CaFe$_3$O$_4$ (space group Pm-3m)
functional: PET-OMat-S (machine-learned potential)
V/N: 11.5 Å³ per atom

NiBaO2 (space group P3121)
functional: PET-OMat-S+D3(BJ) (machine-learned potential)
V/N: 16.9 Å³ per atom
observed: NiBaO2 (Cmcm): volume = 15.58 Å³/atom (diffraction)

NiPS (space group P2$_1$/c)
functional: r2SCAN+rVV10
V/N: 14.3 Å³ per atom
observed: NiPS (P213): volume = 14.16 Å³/atom (diffraction)

HfZr$_3$Mo$_2$Ge$_4$ (space group Amm2)
functional: r²SCAN
V/N: 17.7 Å³ per atom

CaSc$_4$Ga$_5$ (space group P4/mmm)
functional: PET-OMAD-S (machine-learned potential)
V/N: 19.1 Å³ per atom

Sc$_5$Ni$_4$Zn (space group P4/mmm)
functional: MACE-MPA-0 (machine-learned potential)
V/N: 16.5 Å³ per atom

ordered Mg$_{0.75}$Cd$_{0.25}$S (space group P-43m)
functional: SCAN
V/N: 23.2 Å³ per atom

FePt$_3$ (space group P6$_3$/mmc)
functional: GGA-PBEsol
V/N: 14.4 Å³ per atom
observed: FePt3 (Pm-3m): volume = 14.42 Å³/atom (diffraction)

MnCo (space group Pmma)
functional: MACE-MPA-0 (machine-learned potential)
V/N: 10.6 Å³ per atom

Ti3KO6 (space group P21/m)
functional: GGA-PBEsol
V/N: 11.8 Å³ per atom

Al$_2$B$_4$SbAs$_5$ (space group Cm)
functional: GGA-PBEsol
V/N: 17.1 Å³ per atom

TiTeSe$_4$O$_{12}$ (space group P-1)
functional: r²SCAN
V/N: 15.1 Å³ per atom

Cu4ZnCdGe2S2Se6 (space group Cm)
functional: HSE06
V/N: 21.9 Å³ per atom

scheelite-type CsTcO$_4$
functional: GGA-PBEsol
V/N: 20.7 Å³ per atom

LaVO$_4$ (space group P4/nbm)
functional: r²SCAN
V/N: 13.4 Å³ per atom
observed: LaVO4 (P21/c): volume = 13.90 Å³/atom (293 K, diffraction)

Na2LaYTe2S2 (space group P2/m)
functional: PET-OMat-S (machine-learned potential)
V/N: 29.9 Å³ per atom

Sc$_2$CoAs (space group Amm2)
functional: GGA-PBEsol
V/N: 16.8 Å³ per atom

Pt$_2$Ni$_3$ (space group Pm)
functional: GGA-PBEsol
V/N: 12.5 Å³ per atom

ZrTi$_2$C$_3$ (space group I4/mmm)
functional: PET-MAD-S 1.6 (machine-learned potential)
V/N: 11.3 Å³ per atom

Zn$_6$TeSe$_5$ (space group C2)
functional: SevenNet-l3i5 (machine-learned potential)
V/N: 22.4 Å³ per atom

Hf$_3$Nb$_3$CoSb$_2$ (space group P-62m)
functional: HSE06
V/N: 19.0 Å³ per atom

NiSe (space group P-3m1)
functional: r2SCAN+rVV10
V/N: 18.4 Å³ per atom
observed: NiSe (P63/mmc): volume = 15.55 Å³/atom (diffraction)

In$_2$AlNAs$_2$ (space group I-4m2)
functional: GGA-PBEsol
V/N: 21.6 Å³ per atom

ordered Mg$_{0.25}$Cd$_{0.75}$O (space group Pmmm)
functional: AM05
V/N: 12.3 Å³ per atom

Ca$_3$Ir$_2$Ge$_4$ (space group C2/m)
functional: GGA-PBEsol
V/N: 20.2 Å³ per atom

ordered Mg$_{0.5}$Zn$_{0.5}$Te (space group Pmn2$_1$)
functional: PET-OMAD-S+D3(BJ) (machine-learned potential)
V/N: 29.4 Å³ per atom

ZrNbCGe (space group P-3m1)
functional: GGA-PBEsol
V/N: 15.1 Å³ per atom

Na$_2$Tl$_3$Br$_5$ (space group C2/m)
functional: HSE06
V/N: 33.8 Å³ per atom

MgMn$_2$Rh$_3$ (space group P4/mmm)
functional: GGA-PBEsol
V/N: 13.7 Å³ per atom

Ti2MoPd (space group Fm-3m)
functional: PET-MAD-S 1.6 (machine-learned potential)
V/N: 15.5 Å³ per atom

Pd7BiAs2 (space group Fmmm)
functional: GGA-PBEsol
V/N: 16.6 Å³ per atom

LaPdGeP (space group P4/nmm)
functional: r²SCAN
V/N: 21.5 Å³ per atom